First-principles data

Crystal & Space group & System & measured & Functional & Remark & Result \\
\hline
Br$_{2}$Hg$_{3}$Te$_{2}$ & I2$_{1}$3, #199 & Bi-on-Te substitution (Bi$_{\mathrm{Te}}$), 1 of 8 replaced & - & PBEsol & - & unit-cell edge length a 9.689 angstrom; mean dopant-site bond length (CN = 3) 2.789 angstrom; ΔV$_{atom}$/V$_{atom}$ 2.184 % \\
protactinium antimonide (Pa$_{3}$Sb$_{4}$) & I$\bar{4}$3d, #220 & La-on-Pa substitution (La$_{\mathrm{Pa}}$), 1 of 12 replaced & - & PET-OMat-S (machine-learned potential) & - & substitution energy E$_{sub}$ -1.43 eV \\
TiCo$_{2}$Al intermetallic & P4/mmm, #123 & - & TiCo2Al (Fm-3m): ordered moment 0.35 μB (for Co) & PBE & - & density of states within about 0.2 eV of the Fermi energy 0.520 states/eV per atom; Fermi-surface average of v$_{F}$ 3.106 10⁵ m/s; spin polarisation near the Fermi level 50.03 %; maximum spin magnetic moment on a single atom 0.636 μB \\
FeB-type titanium monosilicide & - & - & - & PET-OMat-S (machine-learned potential) & - & V/N 14.9 Å³ per atom \\
LiNaAg2O2 & C2/c & neutral Na-on-Li antisite, 24-atom cell, from the pure elements & - & PBE+D3 & doubtful: it includes the strain energy of another functional's geometry & E$_{form}$ 0.56 eV \\
barium lanthanum niobium oxide (Ba$_{2}$LaNbO$_{6}$) & C2/m, #12 & F-on-O substitution (F$_{\mathrm{O}}$) (4-fold site), 8.33% F-doped & - & PBE & - & unit-cell edge length a 10.79 angstrom; lattice parameter b 6.139 angstrom; c-axis length 6.247 angstrom; mean separation between the doped site and its nearest neighbour (NN) 2.350 angstrom; ΔV$_{atom}$/V$_{atom}$ 1.286 % \\
ZrTiO4 & Pnc2 & neutral Zr vacancy, 24-atom cell, from the pure elements & - & PBE & - & E$_{form}$ 15.96 eV \\
aluminum gallium nitride (AlGa$_{2}$N$_{3}$) & Fmm2, #42 & free-standing 2D crystal, 3L & - & r2SCAN & - & IP 5.73 eV \\